Task: estimate the GGA-PBEsol result for Ba substituting for La (site 1 of 2) in La3Ag3Zn8 in C2/m (1 in 6).
Answer: lattice constant a 10.03 Å, lattice constant b 13.50 Å, lattice constant c 4.510 Å, mean distance from the doped site to its 16 nearest neighbours 3.404 Å and change in volume per atom 1.485 %

Q: What does r²SCAN give for CdInSbTe in R3m?
A: The lattice constant a is 4.629 Å and the lattice constant c is 22.80 Å.

Q: What does r²SCAN give for Zr2PdSe6 in C2/m?
A: The lattice constant a is 10.43 Å, the lattice constant b is 3.738 Å, the lattice constant c is 10.70 Å, the density is 6.416 g/cm³, the mean distance to the nearest neighbour is 2.539 Å and the β of the conventional cell is 108.8 °.

Task: estimate the r²SCAN result for a substitutional Al atom (Al_Au) in body-centered cubic gold (1 of 32 replaced).
Answer: lattice constant a 3.272 Å, mean distance from the doped site to its 8 nearest neighbours 2.708 Å and change in volume per atom -0.562 %

Q: What does r²SCAN give for substitutional Nb on the Hf site (Nb_Hf) in HfTiGe in P4/nmm (1 of 8 replaced)?
A: The lattice constant a is 3.774 Å, the lattice constant c is 7.359 Å, the mean distance from the doped site to its 5 nearest neighbours is 2.747 Å and the change in volume per atom is -1.021 %.

Task: estimate the r²SCAN result for TiMoCu in P4/nmm.
Answer: lattice constant a 3.136 Å and lattice constant c 8.834 Å

Q: What does r²SCAN give for Hg substituting for Al (site 3 of 3) in Co2NiAl5 in R-3m (5% Hg)?
A: The lattice constant a is 2.728 Å, the lattice constant c is 51.93 Å, the mean distance from the doped site to its 12 nearest neighbours is 2.836 Å and the change in volume per atom is 1.606 %.

In the lab, ZnTiO3 (R-3) shows a = 5.078, c = 13.924 Å (single crystal, single-crystal X-ray diffraction) and a density of 5.16 g/cm³.
Task: estimate the HSE result for ilmenite-type zinc metatitanate in R-3.
Answer: lattice constant a 5.067 Å, lattice constant c 13.91 Å, density 5.192 g/cm³, mean distance to the nearest neighbour 1.897 Å and shortest distance between two atoms 1.865 Å

Task: estimate the HSE result for S substituting for O (site 3 of 3) in Ca2NiWO6 in P21/c (1 in 24).
Answer: lattice constant a 5.430 Å, lattice constant b 5.522 Å, lattice constant c 9.597 Å, mean distance from the doped site to its 2 nearest neighbours 2.297 Å and change in volume per atom 3.436 %

Task: estimate the r²SCAN result for RhPt3In in Cmcm.
Answer: lattice constant a 3.944 Å, lattice constant b 20.04 Å, lattice constant c 3.976 Å, density 16.97 g/cm³, mean distance to the nearest neighbour 2.783 Å and shortest distance between two atoms 2.778 Å

As measured, ZrS2 (P-3m1) has a density of 3.82 g/cm³ (pycnometry).
Task: estimate the r2SCAN+D3(BJ) result for ZrS2 (zirconium disulphide) in Cmc21.
Answer: lattice constant a 3.673 Å, lattice constant b 6.360 Å, lattice constant c 11.80 Å, density 3.743 g/cm³, mean distance to the nearest neighbour 2.562 Å and mean distance from Zr to its 6 nearest neighbours 2.563 Å

Q: What does GGA-PBEsol give for substitutional Pt on the Pd site (Pt_Pd) (next to 12 Pd) in CoPd3 in P4/mmm (1 of 24 replaced)?
A: The lattice constant a is 2.695 Å, the lattice constant c is 7.523 Å, the mean distance from the doped site to its 12 nearest neighbours is 2.750 Å and the change in volume per atom is 0.107 %.